| Compound | Space group | System | Theory | Remark | Result | lab value |
|---|---|---|---|---|---|---|
| Pt1 S2 Se2 Sn1 | No. 6 | - | PBE+D3(BJ) | without LO-TO splitting | highest phonon wavenumber at q = 0 (without LO–TO splitting) 308 cm⁻¹ | - |
| Bi1 Ge1 Sb1 Te4 | No. 160 | nanosheet, 1-layer slab | LDA | - | cleaving energy 0.34 J m⁻² | - |
| P1 V1 Zr1(001) | No. 62 | 15.6 Å thick film | PBEsol | - | average nearest-neighbor distance 2.486 Å; separation of the film's two opposite outermost atomic planes 14.21 Å; smallest interatomic separation 2.393 Å | - |
| YSc2Al2GaN6 | C2 | - | MACE-MPA-0 (machine-learned potential) | - | volume 10.9 Å3/atom | - |
| NbW3S4Se4 | P3m1 | - | SCAN | doubtful: it includes the strain energy of another functional's geometry | enthalpy of formation -0.74 eV/atom | - |
| Al2 P1 Sb1 | No. 6 | - | PBE | - | volume 25.1 Å3/atom | - |
| Ga2 Nb1 O8 Ta1 | No. 122 | - | PBEsol | - | volume 12.2 Å3/atom | - |
| FeNi6 | C2/m | - | PET-OMat-S (machine-learned potential) | - | bulk modulus K 170 GPa | - |
| Cd2 S5 Zn3(112̄0) | No. 160 | 4.0 Å thick film | PBE | - | surface energy per unit area 0.25 J m⁻² | - |
| Ge2 Hf1 Pt1(100) | No. 31 | 5.8 Å thick film | PBE | - | average nearest-neighbor distance 2.611 Å; separation of the film's two opposite outermost atomic planes 4.538 Å; smallest interatomic separation 2.431 Å | - |
| ScAl$_{2}$N$_{3}$ (scandium aluminum nitride) | No. 186 | Hg at the Sc position, substitution level 1/6 | PBEsol | - | total spin moment per cell 1 μ_B; highest spin magnetic moment among all atomic sites 0.175 μ_B | - |
| ThCr2Si2-type BaPd₂As₂ | - | - | PBE | - | volume 21.9 Å3/atom | - |
| Cu2 In1 O4 Sc1 | No. 164 | V_In (q = 0), supercell size: 32 atoms | PBE+U | - | total spin moment per cell 3 μ_B; highest spin magnetic moment among all atomic sites 0.240 μ_B | - |
| 4H-metallic silver(0001) | - | 4.8 Å thick film | r²SCAN | doubtful: it includes the strain energy of another functional's geometry | surface energy per unit area 0.91 J m⁻² | Ag (Fm-3m): mean surface energy 1.12 J/m² (at the melting point) |
| PtNiSi2 | Pmn21 | (100) surface, 5.2 Å film | r²SCAN | - | density of states within about 0.2 eV of the Fermi energy 0.421 states/eV per atom | - |
| PbSnPCl | R3m | - | PBE | - | density of states within about 0.4 eV of the Fermi energy 0.077 states/eV per atom | - |
| InAlO3 | P1 | Zr substituting for Al (6-fold site), 1 in 6 | MACE-MPA-0 (machine-learned potential) | - | ΔE_sub -1.15 eV | - |
| F6 Pb2 Sr1 | No. 164 | - | PBEsol | doubtful | m_e* 1.00 m₀ | - |
| C2 Li1 Na1 | No. 44 | - | PBE+D3(BJ) | - | volume 14.8 Å3/atom | - |
| PtAu2Cu9 | P-3m1 | - | PET-MAD-S 1.6 (machine-learned potential) | - | C44 51.50 GPa | - |
| Pd1 Ru3(111) | No. 221 | 8.7 Å thick film | PBEsol | - | average nearest-neighbor distance 2.587 Å; separation of the film's two opposite outermost atomic planes 6.603 Å; smallest interatomic separation 2.562 Å | - |
| Janus SnSSe | - | nanosheet, 3-layer slab | LDA | doubtful | ionisation energy 5.93 eV | - |
| NiAs-type AuSn | - | - | PBEsol | - | density of states within about 0.2 eV of the Fermi energy 0.334 states/eV per atom; mean Fermi speed 11.32 10⁵ m/s | - |
| BN | P-6m2 | sheet, 2 layers | HSE06@PBE | - | calculated band gap 5.72 eV | BN (P-6m2): optical gap 5.83 eV (film, 1 layer, UV-vis absorption) |